Simulation summary

AlBiO3 in Pcca, no. 54 by DFT-PBEsol => computed lowest direct band-gap energy E_dir 2.290 eV
C5H5N3O in P-1, no. 2 by HSE06+D3(BJ) => computed band gap E_g 3.8 eV
CdCaPH in R-3m, no. 166, on the lattice of CaZnPH by DFT-PBEsol => Voigt–Reuss–Hill shear modulus 46.35 GPa, VRH-averaged elastic modulus E 118.8 GPa, c11 172.5 GPa, c12 82.57 GPa, c13 57.77 GPa
C15H15N3O2 in P-1, no. 2, at 2 GPa by vdW-DF2 => harmonic average of the effective mass of holes over crystal directions 2.418 m_e
Al2Ga2N3P in R3m, no. 160, -1% biaxial strain in the (0001) plane by DFT-r2SCAN => lattice strain perpendicular to the (0001) planes 0.430 %
La5As4Bi in I4/mmm, -1% uniaxial strain along [110] by WC => density of states within about 0.2 eV of the Fermi energy 0.094 states/eV per atom
trinickel aluminide in I4/mmm, no. 139 by optB86b-vdW => mean carrier speed at the Fermi energy 1.818 10⁵ m/s
GaMgCo2Ir2Ti2 in P-4m2, no. 115 by PET-OMat-S (machine-learned potential) (remark: without LO-TO splitting) => highest-frequency Γ mode without LO–TO splitting 366 cm^-1
GaAu2Ge2 in Cmc2_1, no. 36 by DFT-PBEsol (remark: without LO-TO splitting) => highest-frequency Γ mode without LO–TO splitting 212 cm^-1
GaAl3BP5 in R3m by r2SCANh => computed band gap E_g 1.9 eV
LuNaTe2 in P6_3/mmc, no. 194 by MACE-MPA-0 (machine-learned potential) => lowest Γ-point phonon frequency excluding acoustic modes (imaginary reported as negative) 15.72 cm^-1
Ag2Zn5Al in Pbam by WC (remark: doubtful: it includes the strain energy of another functional's geometry) => formation energy 0.0 eV/atom
D022 Pt3V in I4/mmm, no. 139, spins ferromagnetic by WC (remark: doubtful: it includes the strain energy of another functional's geometry) => formation energy -0.5 eV/atom [experimental value: Pt3V (I4/mmm): formation enthalpy -110 kJ/mol (direct synthesis calorimetry at 1473 K)]
AuBSe2 in I-42d, no. 122 by DFT-PBEsol (remark: doubtful) => relative permittivity ε_r (electronic contribution, averaged over directions) 13.43, n_∞ (orientational average) 3.665
Ti4AlN4 in I4/m by DFT-PBEsol => average volume per atom 10 Å³ per atom
Gd2BiO2 in I4/mmm, +2% biaxial strain in the (001) plane by DFT-r2SCAN => average volume per atom 21 Å³ per atom